DFT results

crystal & symmetry & system & method & remark & result & experiment \\
\hline
Pb2MgI6 & P-31m & - & HSE06+D3 & - & computed electronic band gap 3.24 eV & - \\
tetragonal ZnSm₂Y & P4mm & on the lattice of MgSm2Y & DFT (PBEsol) & - & lowest optical phonon frequency at Γ (imaginary shown as negative) 59.64 1/cm & - \\
monoclinic gallium(II) iodide & C2/m & - & PET-OMat-S+D3(BJ) (machine-learned potential) & - & volume 40.8 A^3/atom & GaI2 (R3c): volume = 39.97 Å³/atom (diffraction) \\
tetragonal Cu₅Ni & P4/mmm & - & SevenNet-0 (machine-learned potential) & - & heat of formation 0.01 eV per atom & - \\
monoclinic Cu2GeS3 & Cc & -0.75% biaxial strain in the (001) plane & r²SCAN+D3(BJ)-ATM & - & E_strain 1.108 meV/atom; avg. in-plane stress (+ = tension) -1.323 GPa & - \\
InGa2BSb4 & R3m & - & DFT (PBEsol) & - & lowest optical phonon frequency at Γ (imaginary shown as negative) 29.63 1/cm & - \\
rhombohedral zinc silicon nitride & R3̄m & +1.6% uniaxial strain along [0001] & DFT (PBEsol) & without LO-TO splitting & ω_max(Γ) 712 1/cm & - \\
trigonal SnGeCO₆ & P312 & - & DFT (r2SCAN) & - & volume 9.0 A^3/atom & - \\
orthorhombic W₂VSi₂Ge & Cmmm & - & PET-MAD-S 1.6 (machine-learned potential) & - & heat of formation 0.16 eV per atom & - \\
Zr3TiNb2N6 & C2/m & - & optB86b-vdW & - & volume 11.2 A^3/atom & - \\
Cd6HfO8 & Fm-3m & - & hybrid DFT (HSE06) & - & a-axis length 9.392 Å; crystal density 7.864 g cm⁻³; average nearest-neighbor distance 2.231 Å & - \\
InZn & Pmmn & - & optB86b-vdW & - & DOS near E_F (about ±0.2 eV) 0.360 states/eV per atom; Fermi velocity averaged over the Fermi surface 11.99 10⁵ m/s & - \\
LaYSbC2 & I4mm & - & hybrid DFT (HSE06) & doubtful: it includes the strain energy of another functional's geometry & heat of formation 0.36 eV per atom & - \\
orthorhombic PbSi₃CGe₃ & Pmm2 & - & GFN1-xTB (tight binding) & - & lowest optical phonon frequency at Γ (imaginary shown as negative) 53.87 1/cm & - \\
Ac4SeS3Br4 & I-42m & - & DFT (r2SCAN) & - & heat of formation -2.52 eV per atom & - \\
cubic Ba₂SrMoO₆ & Fm3̄m & - & hybrid DFT (HSE06) & - & crystal density 5.822 g cm⁻³; average nearest-neighbor distance 2.181 Å; a-axis length 8.583 Å; mean Sr-site bond distance (CN = 6) 2.386 Å & - \\